Simulation summary

C8H20Cl4Se2Sn [P21/c] | rVV10 | calculated direct band gap: 2.258 eV
B11 TiAu [P4/nmm], -2% biaxial strain parallel to (001) | DFT (LDA) | volume per atom: 15.9 A^3/atom [experiment: unstrained TiAu (Pm-3m): volume = 17.23 Å³/atom (diffraction)]
RuPt2Ni2Si5 [P4mm] | DFT-PBEsol | crystallographic density D_x: 9.906 g/cm^3 | average nearest-neighbor distance ⟨d_NN⟩: 2.505 Å | unit cell dimension a: 3.000 Å | c: 13.96 Å | avg. NN distance at the Si site (14 neighbors): 2.708 Å
HgSb2SeSCl2 [Cm], +1% biaxial strain parallel to (100) | DD-RSH-CAM | calculated direct band gap: 2.204 eV
SrSbS4 [P-1] | DFT-r2SCAN | m_e*: 0.46 m₀
Zr3Bi2As [Cmcm], lattice parameters set to Zr3Bi2Sb values | DFT-r2SCAN | bulk modulus: 76 GPa
LaIrNbO6 [P-31c] | MS-B86bl | largest local magnetic moment (spin contribution): 0.634 μB
La6Cr6P17 [Fmm2] | DFT-PBE | total magnetic moment per atom: 0.00 μB per atom